DFT results

According to MPB, on r2SCAN with the gap of HSE06, yttrium molybdenum nitride (YMoN₃) (space group #15) has a minimum wavelength for anomalous GVD in a waveguide of 699 nm.

At the r2SCAN+rVV10 level, La₄P₃S (space group #65) shows a shear modulus μ of 48 GPa and a Young's modulus E of 121 GPa.

At the r2SCAN+rVV10 level, the (0001) facet of actinium gallium nitride (AcGaN) (space group #166) shows a work function Φ of 1.9 eV.

At the DFT-r2SCAN level, Ti₄C₃N (space group #166) shows a magnetic moment of 0.0 μB/atom.

At the DFT-HSE06 level, Nd(OH)₂F (space group #11) (remark: 4f levels left out) shows a calculated E_gap of 6.4 eV.

According to DFT-r2SCAN, scandium gallium oxide (ScGaO₃) (space group #194) has an E_f of -3.0 eV per atom.

According to DFT-r2SCAN, Hf2TiO6 (space group Pbcn) (temperature: 300) has a lattice contribution to the thermal conductivity at 300 K, maximized over direction (Boltzmann equation, r2SCAN functional) of 4.46 W m-1 K-1, a κL (avg., isotopically pure, 300 K, r2SCAN-BTE) of 3.87 W m-1 K-1, a τ_4ph⁻¹/τ_tot⁻¹ for heat-carrying modes (r2SCAN-BTE, T = 300 K) of 4.0 %, a Λ50 at 300 K (phonon BTE, r2SCAN) of 21.4 nm, a r2SCAN phonon thermal conductivity in the a direction at 300 K from Boltzmann transport theory of 4.40 W m-1 K-1 and a component of the lattice thermal conductivity tensor along b at 300 K (DFT-r2SCAN, BTE) of 2.61 W m-1 K-1.

According to Boltzmann equation in r2SCAN+U, LiNiVO4 (space group Imma) has a wave-like tunneling fraction of the lattice thermal conductivity at 300 K from the Boltzmann transport equation with r2SCAN+U of 5.48 % and an average phonon linewidth-to-frequency ratio at 300 K from the Boltzmann transport equation with r2SCAN+U of 2.37 %.

According to r2SCAN+U, CaTi2O4-type Fe₃O₄ has a calculated density of 5.56 g cm⁻³ and an E_hull (compound itself excluded from the hull) of 91 meV atom⁻¹. As measured, Fe3O4 (Fd-3m) has a density of 5.18 g/cm³ (298 K).

At the DFT-r2SCAN level, TiZnGa₂ intermetallic (space group #123) shows a ratio of the second-largest to the largest principal plasma energy of 0.94, a fraction of incident solar radiation absorbed by a flat surface of 47 %, a luminous transmittance in daylight (10 nm film) of 17 %, a localised surface plasmon Q factor (−ε1/ε2) for 633 nm light of 0.00, a R(633 nm) of 50 % and a difference in reflectivity between polarization directions at a wavelength of 633 nm of 3 points.

According to DFT-r2SCAN, the (101) facet of strontium bismuth oxide (Sr₅Bi₂O₂) (space group #123) (remark: may be polar) has an E_surf of 0.8 J/m².

According to DFT-r2SCAN, Y3GeSe2 (space group Immm) has an E_f of -1.8 eV per atom.

At the r2SCAN+rVV10 level, hafnium nitride (Hf₃N₄) (space group #62) shows a V/N of 12 Å^3/atom. When Hf3N4 (I-43d) is measured, the volume is 10.75 Å³/atom (diffraction).

At the HSEsol level, TlTeS (space group #1) shows a calculated Eg (direct) of 1.29 eV, a calculated density of 6.79 g cm⁻³ and an E_hull (compound itself excluded from the hull) of 28 meV atom⁻¹.

At the linear response in r2SCAN level, scandium copper silicide (ScCuSi) (space group #62) (spin-orbit: if heavy) shows an electron-phonon mass enhancement parameter λ of 0.19.

At the DFT-r2SCAN level, BaAgZn (space group P63/mmc) shows a shear modulus μ of 9 GPa and a Young's modulus E of 24 GPa.